orthorhombic FeSbO3 (Pcca, no. 54) was studied in r2SCAN+rVV10, where its site magnetic moment (max.) equals 3.54 Bohr magnetons, its μ0M equals 0.00 T and its energy change from FM to the most stable non-FM ordering equals -323 meV per magnetic atom. Within spin-polarised G₀W₀@HSE06 (with PBE+U's spin-orbit coupling added), spinel cobalt ferrite (Fd-3m, no. 227) (start: HSE06) is found to have a QP band gap Eg (G0W0/HSE06, with SOC) of 2.33 eV, an exchange splitting of the conduction band minimum from G0W0 on top of HSE06 including spin-orbit coupling of 2.12 eV and an offset of the lowest unoccupied d level above the conduction band edge from HSE06-based G₀W₀ including spin-orbit coupling of 0.00 eV. orthorhombic lutetium oxyhydroxide (Pnma, no. 62) was studied in r2SCANh, where its calculated VBM–CBM gap equals 5.83 eV. rhombohedral MnHPO3 (R-3, no. 148) was studied in PBE+U, where its mass density equals 2.80 g cm⁻³. Within r2SCAN, PbFCl-type europium fluorobromide (P4/nmm, no. 129) is found to have a shear modulus of 23.8 GPa and a tensile modulus of 61 GPa. Within HSE06, tetragonal V2WO6 (P42/mnm, no. 136) is found to have a calculated smallest direct band-gap energy Eg,dir of 2.14 eV. triclinic Si(BO3)Cl (P-1, no. 2) was studied in r2SCAN, where its total magnetic moment per atom equals 0.00 μB per atom. Within r2SCAN, rhombohedral CePt5Sb (R-3m, no. 166) is found to have a volume per atom of 18.5 A^3/atom. Experimentally, CePt5Sb (R-3) has a volume of 18.37 Å³/atom (293 K, diffraction).